{"formula": "Pt3Se4S4", "sg": "R3", "xc": "DFT-HSE06", "atomic volume [Å3/atom]": 19.7}
{"formula": "KSbS", "sg": "P21/m", "xc": "HSE12s", "calculated band gap [eV]": 0.98}
{"formula": "Ruddlesden–Popper Cs3Cd2Cl7", "xc": "DFT-PBEsol", "remark": "doubtful", "directionally averaged hole effective mass (harmonic mean) [m₀]": 0.994}
{"formula": "MgBe2Se3", "sg": "Cc", "case": "on the lattice of MgBe2S3", "xc": "DFT-r2SCAN", "calculated band gap [eV]": 2.81}
{"formula": "Y2Au3Si", "sg": "R-3m", "xc": "DFT-HSE06", "atomic volume [Å3/atom]": 19.9}
{"formula": "Cu2Te2S", "sg": "C2/m", "xc": "DFT-PBEsol", "remark": "without LO-TO splitting", "maximum zone-center phonon frequency (no LO-TO splitting) [cm^-1]": 304}
{"formula": "BaSrC2O6", "sg": "Pm", "xc": "WC", "atomic volume [Å3/atom]": 14.4}
{"formula": "Be3CdZn3Te7", "sg": "R3m", "xc": "DFT-PBEsol", "Debye temperature ΘD from the average sound velocity [K]": 242.7}
{"formula": "BaCa2SrTaNbO9", "sg": "P3m1", "xc": "DFT-r2SCAN", "atomic volume [Å3/atom]": 15.7}
{"formula": "BaMgCu2", "sg": "R-3m", "xc": "DFT-HSE06", "remark": "without LO-TO splitting", "maximum zone-center phonon frequency (no LO-TO splitting) [cm^-1]": 256}
{"formula": "anti-ReO3 copper nitride", "expt.": "volume = 13.87 Å³/atom (diffraction)", "xc": "DFT-r2SCAN", "atomic volume [Å3/atom]": 13.6}
{"formula": "SnPbGeCSi8", "sg": "P1", "xc": "DFT-PBEsol", "calculated band gap [eV]": 0.00}